Simulation summary

B2 MgAg / r2SCAN / elastic constant C44 55.51 GPa / Poisson's ratio (Hill average) 0.310 / longitudinal speed of sound in a polycrystal 4.316 km/s / transverse speed of sound in a polycrystal 2.265 km/s / elastic Debye temperature 288.2 K; vs experiment: C44 47.5 GPa (at 300 K, by ultrasonic pulse-echo, on a single crystal)
Fe2PtPd (P4/mmm) / EAM (force field) / elastic constant C44 91.03 GPa / Poisson's ratio (Hill average) 0.370 / longitudinal speed of sound in a polycrystal 4.504 km/s / transverse speed of sound in a polycrystal 2.049 km/s / elastic Debye temperature 292.5 K
Au2MgInSn (P-6m2) / MACE-MPA-0 (machine-learned potential) / elastic constant C44 18.86 GPa
NbSiC2 (R3m) / PET-MAD-S 1.6 (machine-learned potential) / elastic constant C44 66.71 GPa / Poisson's ratio (Hill average) 0.289 / longitudinal speed of sound in a polycrystal 8.108 km/s / transverse speed of sound in a polycrystal 4.416 km/s / elastic Debye temperature 637.2 K